crystal & space group & case & measured & theory & remark & result \\
\hline
cubic InN & - & - & - & GFN1-xTB (tight binding) & - & shear modulus (Hill average) 30.83 GPa; Young's modulus (Hill average) 81.65 GPa; elastic constant C11 110.4 GPa; elastic constant C12 60.94 GPa; elastic constant C44 35.71 GPa; Poisson's ratio (Hill average) 0.324 \\
Co$_3$PdFe$_2$ & P3m1, no. 156 & - & - & MACE-MPA-0 (machine-learned potential) & - & shear modulus (Hill average) 61.29 GPa; Young's modulus (Hill average) 164.5 GPa; elastic constant C11 304.5 GPa; elastic constant C12 134.7 GPa; elastic constant C13 99.83 GPa; elastic constant C33 290.1 GPa \\
CdZn2S3 & P3m1 & - & - & SevenNet-l3i5 (machine-learned potential) & - & shear modulus (Hill average) 22.50 GPa; Young's modulus (Hill average) 60.36 GPa; elastic constant C11 97.06 GPa; elastic constant C12 46.19 GPa; elastic constant C13 42.46 GPa; elastic constant C33 115.9 GPa \\
Sb$_2$Te$_3$ & R-3m, no. 166 & - & shear modulus = 18 GPa (polycrystal, 300 K, resonant ultrasound), Young's modulus = 45 GPa (polycrystal, 300 K, resonant ultrasound) & PET-OMAD-S+D3(BJ) (machine-learned potential) & - & shear modulus (Hill average) 21.03 GPa; Young's modulus (Hill average) 55.03 GPa; elastic constant C11 76.06 GPa; elastic constant C12 26.29 GPa; elastic constant C13 41.03 GPa; elastic constant C33 62.11 GPa \\
HfTi$_3$Al$_2$C$_2$ & P3m1, no. 156 & - & - & MACE-MPA-0 (machine-learned potential) & - & shear modulus (Hill average) 84.31 GPa; Young's modulus (Hill average) 209.2 GPa; elastic constant C11 256.1 GPa; elastic constant C12 90.14 GPa; elastic constant C13 72.97 GPa; elastic constant C33 229.5 GPa \\
MgCdZnO$_3$ & P3m1, no. 156 & - & - & PBEsol & - & shear modulus (Hill average) 67.02 GPa; Young's modulus (Hill average) 176.6 GPa; elastic constant C11 251.6 GPa; elastic constant C12 116.1 GPa; elastic constant C13 108.3 GPa \\
Sn$_4$Si & R-3m, no. 166 & - & - & PET-OMat-S (machine-learned potential) & - & shear modulus (Hill average) 22.96 GPa; Young's modulus (Hill average) 57.52 GPa; elastic constant C11 72.45 GPa; elastic constant C12 22.99 GPa; elastic constant C13 19.52 GPa; elastic constant C33 79.67 GPa \\
Mg2Si & Fm-3m & - & shear modulus = 47.6 GPa (Voigt average from measured stiffnesses), Young's modulus = 120 GPa (antifluorite), C11 = 121 GPa (300 K), C12 = 22 GPa (300 K), C44 = 46 GPa, Poisson's ratio = 0.18 & PBEsol & - & shear modulus (Hill average) 46.05 GPa; Young's modulus (Hill average) 108.7 GPa; elastic constant C11 119.4 GPa; elastic constant C12 25.41 GPa; elastic constant C44 45.43 GPa; Poisson's ratio (Hill average) 0.181 \\
ZnGeN$_2$ & R3m, no. 160 & - & - & SevenNet-0+D3(BJ) (machine-learned potential) & - & shear modulus (Hill average) 66.17 GPa; Young's modulus (Hill average) 174.8 GPa; elastic constant C11 265.9 GPa; elastic constant C12 120.1 GPa; elastic constant C13 95.17 GPa; elastic constant C33 310.6 GPa \\
MoAs & I4$_1$md, no. 109 & - & - & PET-OMAD-S (machine-learned potential) & - & shear modulus (Hill average) 68.77 GPa; Young's modulus (Hill average) 184.0 GPa; elastic constant C11 270.8 GPa; elastic constant C12 178.4 GPa; elastic constant C13 144.9 GPa; elastic constant C33 236.5 GPa \\
zinc-blende SnC & F-43m, no. 216 & - & - & LDA & - & shear modulus (Hill average) 91.49 GPa; Young's modulus (Hill average) 226.1 GPa; elastic constant C11 220.4 GPa; elastic constant C12 103.6 GPa; elastic constant C44 123.6 GPa \\
Co$_3$Ni$_3$P$_2$As$_4$ & Cm, no. 8 & - & - & MACE-MPA-0 (machine-learned potential) & - & shear modulus (Hill average) 63.46 GPa; Young's modulus (Hill average) 166.5 GPa \\
CdZnSe$_2$ & R3m, no. 160 & - & - & MACE-MPA-0 (machine-learned potential) & - & shear modulus (Hill average) 17.27 GPa; Young's modulus (Hill average) 46.07 GPa; energy relative to the P-4m2 structure 12.95 meV/atom \\
Ca3NbO4 & Pm-3m & - & - & PET-OMat-S (machine-learned potential) & - & shear modulus (Hill average) 76.88 GPa; Young's modulus (Hill average) 185.0 GPa; elastic constant C11 231.9 GPa; elastic constant C12 40.08 GPa; elastic constant C44 66.29 GPa; highest zone-centre vibration of the computed cell 427.7 cm⁻¹ \\
SnPbSi & P3m1 & - & - & PET-MAD-S 1.6 (machine-learned potential) & doubtful: it relaxed to a cell whose proportions differ from the given one's by over 8% & shear modulus (Hill average) 17.02 GPa; Young's modulus (Hill average) 45.37 GPa; elastic constant C11 70.55 GPa; elastic constant C12 27.05 GPa; elastic constant C13 37.76 GPa; elastic constant C33 60.42 GPa \\
Sr$_2$GaAsN$_4$ & P4mm, no. 99 & - & - & PET-OMat-S (machine-learned potential) & - & shear modulus (Hill average) 35.84 GPa; Young's modulus (Hill average) 96.49 GPa; elastic constant C11 143.3 GPa; elastic constant C12 138.0 GPa; elastic constant C13 49.05 GPa; elastic constant C33 185.8 GPa \\
Fe$_2$CoNi$_3$B$_6$ & Amm2, no. 38 & - & - & SevenNet-l3i5 (machine-learned potential) & - & shear modulus (Hill average) 81.31 GPa; Young's modulus (Hill average) 220.4 GPa; Poisson's ratio (Hill average) 0.355; longitudinal speed of sound in a polycrystal 7.171 km/s; transverse speed of sound in a polycrystal 3.398 km/s; elastic Debye temperature 567.1 K \\
ZrVTi$_2$Si$_4$ & Cmmm, no. 65 & - & - & PET-OMat-S (machine-learned potential) & - & shear modulus (Hill average) 32.86 GPa; Young's modulus (Hill average) 90.82 GPa \\
KLi$_2$CuO$_2$ & I4mm, no. 107 & - & - & MACE-MPA-0 (machine-learned potential) & - & shear modulus (Hill average) 16.79 GPa; Young's modulus (Hill average) 44.91 GPa; elastic constant C11 67.35 GPa; elastic constant C12 37.06 GPa; elastic constant C13 30.54 GPa; elastic constant C33 83.76 GPa \\
NaLiSc$_2$Te$_4$ & P4/mmm, no. 123 & - & - & PBE & - & shear modulus (Hill average) 25.30 GPa; Young's modulus (Hill average) 64.08 GPa; elastic constant C11 88.45 GPa; elastic constant C12 16.68 GPa; elastic constant C13 21.04 GPa; elastic constant C33 122.9 GPa \\
In$_2$GaAlO$_6$ & R3, no. 146 & - & - & SevenNet-l3i5 (machine-learned potential) & - & shear modulus (Hill average) 77.21 GPa; Young's modulus (Hill average) 202.7 GPa; elastic constant C11 311.7 GPa; elastic constant C12 144.1 GPa; elastic constant C13 109.5 GPa; elastic constant C33 280.5 GPa \\
MgZnSe$_2$ & R3m, no. 160 & - & - & MACE-MPA-0+D3(BJ) (machine-learned potential) & - & shear modulus (Hill average) 20.39 GPa; Young's modulus (Hill average) 54.60 GPa; elastic constant C11 90.77 GPa; elastic constant C12 43.21 GPa; elastic constant C13 35.40 GPa; elastic constant C33 97.96 GPa \\
Co$_6$Cu & P-3m1, no. 164 & - & - & PET-OMat-S (machine-learned potential) & - & shear modulus (Hill average) 83.11 GPa; Young's modulus (Hill average) 213.5 GPa; elastic constant C11 292.8 GPa; elastic constant C12 123.3 GPa; elastic constant C13 83.09 GPa; elastic constant C33 319.9 GPa \\
wurtzite AlAs & P6$_3$mc, no. 186 & on the lattice of GaAs & unstrained AlAs (F-43m): shear modulus = 42.4 GPa, Young's modulus = 116 GPa & WC & - & shear modulus (Hill average) 38.00 GPa; Young's modulus (Hill average) 96.86 GPa; elastic constant C11 127.8 GPa; elastic constant C12 49.84 GPa; elastic constant C13 35.73 GPa \\